Simulation summary

PET-OMAD-S (machine-learned potential) gives the (001) facet of Ag8Rh [I4/mmm] (8.1 Å film) a surface energy of 1.27 J/m². PET-OMAD-S (machine-learned potential) gives Ca2Rh2SnSiN2 [P21/m] a shear modulus (Hill average) of 34.41 GPa, a Young's modulus (Hill average) of 91.85 GPa, a highest zone-centre vibration of the computed cell of 902.9 cm⁻¹, a Poisson's ratio (Hill average) of 0.335, a longitudinal speed of sound in a polycrystal of 4.979 km/s and a transverse speed of sound in a polycrystal of 2.481 km/s. HSE06 predicts that substitutional In on the Tl site in TlHf2C MAX phase (1 in 8) has a substitution energy of -0.32 eV. BEEF-vdW gives IrNiSr3O6 [R-3c] (remark: doubtful: the moment doesn't fit the electron count, so bands are partly filled on this k-mesh) a largest spin moment on one atom of 1.388 μB. In the lab, it shows an ordered moment of 1.5 μB (rhombohedral chain structure (K4CdCl6-type), for Ni, 2 K, neutron powder diffraction). vdW-DF predicts that the (100) surface of BaNiZnAs2 [I-4m2] (8.2 Å film) (remark: doubtful: it includes the strain energy of another functional's geometry) has a surface energy of 0.67 J/m². SCAN0 gives InAsS3Se [P1] a computed band gap of 3.67 eV. HSE06 predicts that ordered Ga0.6Al0.4As0.8Sb0.2 [Cm] has an energy of formation of -0.46 eV per atom. r²SCAN predicts that Sr2Pt4NiGe3 [P-4m2] has a density of states within about 0.4 eV of the Fermi level of 0.676 states/eV per atom. LDA gives the (10-10) facet of AlIn2La6 [P-62m] (7.3 Å film) a work function of 3.22 eV. PBEsol predicts that S substituting for Se in Be2SeTe [I-42d] (1 in 16) has a substitution energy of -0.43 eV. LDA gives substitutional Ga on the Si site in IrMoSi [Pnma] (1 in 8) a density of states within about 0.4 eV of the Fermi level of 0.703 states/eV per atom. PBEsol gives substitutional vanadium on the Si site in SiWO5 [C2/c] (1 in 4) a net spin moment of the cell of 0.999 μB and a largest spin moment on one atom of 0.212 μB. HSE06 predicts that the (100) surface of Sr4Sb2N [I4/mmm] (10.0 Å film) has a work function of 3.81 eV. r²SCAN predicts that the (111) facet of L12 PdCo3 (6.2 Å film) has a work function of 4.89 eV. HSE06 predicts that Hf2N [Pnnm] (remark: doubtful: it includes the strain energy of another functional's geometry) has an energy of formation of -1.28 eV per atom. HSE06 predicts that Al3B2As5 [R3m] has a computed band gap of 1.20 eV. HSE06 predicts that Ru3CoGeSi3 [R3] has a net moment of 0.13 μB per atom. DD-r2SCANH gives the neutral H interstitial in BiCd2YO6 [R3] (30-atom cell) a computed widest gap near the Fermi level of 1.571 eV, a computed gap between filled and empty levels of 1.358 eV, a net spin moment of the cell of 1 μB and a largest spin moment on one atom of 0.208 μB. BEEF-vdW gives the (010) surface of Nb3AsP2 [Fdd2] (7.1 Å film) a work function of 4.28 eV. BLYP predicts that a (11-20) film of Mg2YAs2 (about 11 Å thick (on the ordered crystal's own axes), with Cd for the outermost Mg) has a work function of 3.57 eV. HSE12 predicts that ordered Cd0.25Hg0.25Zn0.5Te0.5Se0.5 [Pm] has a computed band gap of 1.50 eV. LDA predicts that Sn3S2Se4 [C2/m] (remark: doubtful: it includes the strain energy of another functional's geometry) has an energy of formation of -0.39 eV per atom. mBEEF gives neutral antisite Cu on the Fe sublattice in CuPdPtFe [I-4m2] (32-atom cell) a density of states within about 0.4 eV of the Fermi level of 0.457 states/eV per atom, a spin polarisation near the Fermi level of -38.10 %, a net spin moment of the cell of 28.52 μB and a largest spin moment on one atom of 3.443 μB. LDA gives a neutral O monovacancy (site 2 of 2) in RhIrLa2P2O2 [P-4m2] (32-atom cell) a density of states within about 0.4 eV of the Fermi level of 0.507 states/eV per atom.